Simulation summary

In experiments on unstrained Fe3PO7 (rhombohedral, R3m), the ordered moment is 4.14 μB (for Fe, neutron powder diffraction).
Task: estimate the DFT (PBEsol) result for grattarolaite (Fe3PO7) [R3m] (-1.5% biaxial strain in the (0001) plane) (remark: not the ground state).
Answer: largest spin moment on one atom 3.694 μB, energy relative to the unstrained cell 2.565 meV/atom and mean in-plane stress, positive in tension -2.263 GPa

Q: What does DFT (PBEsol) give for VTaC<sub>2</sub> [R-3m]?
A: The resistivity times mean free path, ρλ (in the basal plane) is 8.527 10⁻¹⁶ Ω m² and the resistivity times mean free path, ρλ (along c) is 11.55 10⁻¹⁶ Ω m².

In the lab, PtTi (B2, Pm-3m) at ambient pressure shows a = 3.192 Å.
Q: What does DFT (PBEsol) give for B2 PtTi (under an applied pressure of 3 GPa)?
A: The lattice constant a is 3.124 Å, the density is 13.23 g/cm³, the mean distance to the nearest neighbour is 2.706 Å, the shortest distance from Pt to its first shell of neighbours is 2.706 Å, the longest distance from Pt to its first shell of neighbours is 2.706 Å and the change in volume is -1.412 %.

Task: estimate the rigid-ion Morse (force field) result for SnMg<sub>4</sub>SiO<sub>8</sub> [P2/m].
Answer: volume 10.3 Å³/atom

Task: estimate the DFT (PBE) result for V<sub>2</sub>Ti<sub>2</sub>Si<sub>3</sub>Ge [Pm] (+1% axial strain in the [010] direction).
Answer: calculated band gap 0.00 eV

Q: What does DFT (r2SCAN) give for CoRu<sub>5</sub>NbTa [Immm]?
A: The volume is 14.1 Å³/atom.

Experimentally, Sc2O3 (Ia-3) has a band gap of 6.0 eV (approximate).
Task: estimate the DFT (PBE) result for Sc<sub>2</sub>O<sub>3</sub> [R-3c].
Answer: calculated band gap 4.25 eV

Task: estimate the r2SCAN+SOC result for a sheet of InGaTe2.
Answer: mean in-plane Young's modulus of the sheet 51.75 N/m

Task: estimate the DFT (LDA) result for bunsenite (NiO) (+1.6% biaxial strain in (110), no Poisson relaxation) (remark: not the ground state).
Answer: net magnetic moment 0.00 μB/atom

Task: estimate the PET-OMAD-S (machine-learned potential) result for Mg2Cd4ZnSe7 [R3m] (+2% uniaxial strain along [0001]).
Answer: volume 26.9 Å³/atom

Task: estimate the PET-OMAD-S (machine-learned potential) result for ordered Hf<sub>0.5</sub>Ti<sub>0.5</sub>O<sub>2</sub> [Pmc2<sub>1</sub>] (+1.5% (100) biaxial strain).
Answer: energy relative to the unstrained cell 3.796 meV/atom and mean in-plane stress, positive in tension 2.506 GPa

Task: estimate the DFT (r2SCAN) result for HfBaO<sub>2</sub>F<sub>2</sub> [R3m] (remark: doubtful: it includes the strain energy of another functional's geometry).
Answer: formation energy -3.72 eV/atom

Q: What does PBEsol+D3 give for ordered CdSe<sub>0.4</sub>Te<sub>0.6</sub> [R3m]?
A: The calculated smallest direct gap is 0.303 eV.

Experimentally, PbF2 (Fm-3m) at ambient pressure has a volume of 17.38 Å³/atom (diffraction).
Task: estimate the DFT (PBEsol) result for PbF<sub>2</sub> [P4<sub>2</sub>/mnm] (under an applied pressure of 2.5 GPa).
Answer: volume 19.4 Å³/atom

Q: What does DFT (LDA) give for Cu<sub>2</sub>MgO<sub>4</sub> [Fd-3m]?
A: The net magnetic moment is 0.00 μB/atom.

Task: estimate the DFT (LDA) result for Cr2Nb2C3 [I4/mmm].
Answer: density of states within about 0.2 eV of the Fermi level 0.906 states/eV per atom, spin polarisation near the Fermi level 9.41 % and largest spin moment on one atom 0.223 μB

As measured, SiO2 (amorphous) has an electron mass of 0.5 m_e (film, tunnelling effective mass, thermally grown thin oxide, Fowler-Nordheim tunnelling).
Q: What does PBE+D3(BJ) give for SiO<sub>2</sub> [P6<sub>2</sub>22] (+1% axial strain in the [1-100] direction)?
A: The mean electron effective mass is 0.53 m_e.

Task: estimate the LAK result for PbInSi [P6<sub>3</sub>/mmc].
Answer: calculated band gap 0.00 eV

Task: estimate the CHGNet 0.3.0 (machine-learned potential) result for Mn3SeO6 [R-3].
Answer: lowest optical phonon at the zone centre (negative if imaginary) 94.17 cm⁻¹

Task: estimate the DFT (PBE) result for WSnO<sub>5</sub> [Pmn2<sub>1</sub>] (+2.4% axial strain in the [001] direction).
Answer: hole mass (harmonic mean over directions) 2.287 m_e, energy relative to the unstrained cell 3.111 meV/atom and uniaxial stress, positive in tension 2.944 GPa

Q: What does SevenNet-l3i5 (machine-learned potential) give for CrN [I4/mmm] (-1.6% uniaxial strain along [110])?
A: The energy relative to the unstrained cell is 0.249 meV/atom and the uniaxial stress, positive in tension is -0.687 GPa.

Q: What does GFN1-xTB (tight binding) give for Si<sub>3</sub>C<sub>5</sub> [P-43m] (remark: without LO-TO splitting)?
A: The highest zone-center phonon frequency is 827 cm-1.

Task: estimate the DFT (PBEsol) result for Sb<sub>2</sub>GaAlN<sub>4</sub> [P3m1].
Answer: density of states within about 0.4 eV of the Fermi level 0.228 states/eV per atom

Q: What does r2SCAN+rVV10 give for Mo2SSeTe2 [P3m1] (-1% biaxial strain in the (0001) plane)?
A: The lattice constant a is 3.350 Å, the lattice constant c is 13.55 Å, the density is 7.034 g/cm³, the mean distance to the nearest neighbour is 2.585 Å, the shortest distance from Se to its first shell of neighbours is 2.549 Å and the longest distance from Se to its first shell of neighbours is 2.549 Å.

As measured, FeB (FeB type, Pnma) has a saturation moment per atom of 0.56 μB (bulk magnetic measurements).
Q: What does AM05 give for beta-FeB (in the ferromagnetic phase)?
A: The net magnetic moment is 0.55 μB/atom.

Q: What does PET-OMat-S (machine-learned potential) give for ordered AlP<sub>0.8</sub>As<sub>0.2</sub> [I-4] (remark: without LO-TO splitting)?
A: The highest zone-center phonon frequency is 423 cm-1.

Q: What does MACE-MPA-0 (machine-learned potential) give for TiLi<sub>8</sub>O<sub>6</sub> [P6<sub>3</sub>cm]?
A: The formation energy is -2.27 eV/atom.

Task: estimate the MACE-MPA-0 (machine-learned potential) result for NiPtV [Imm2] (-1% axial strain in the [100] direction).
Answer: energy relative to the unstrained cell 1.134 meV/atom and uniaxial stress, positive in tension -2.819 GPa

Task: estimate the DFT (PBEsol) result for FeMgO<sub>3</sub> [R-3] (+2% (0001) biaxial strain) (remark: doubtful: the average over energy may be far from the value at the Fermi level itself, and can even change the other way).
Answer: density of states within about 0.2 eV of the Fermi level 0.589 states/eV per atom

Measurements on MgSiAs2 (I-42d) find a band gap of 1.83 eV.
Q: What does PBE0 give for chalcopyrite MgSiAs<sub>2</sub>?
A: The calculated smallest direct gap is 2.406 eV.

Q: What does PBE+D3(BJ) give for CdZnGa4O8 [C2/m]?
A: The mean electron effective mass is 0.18 m_e.

Task: estimate the SCAN result for SnGe<sub>2</sub>SiO<sub>8</sub> [Pmmm].
Answer: calculated band gap 1.73 eV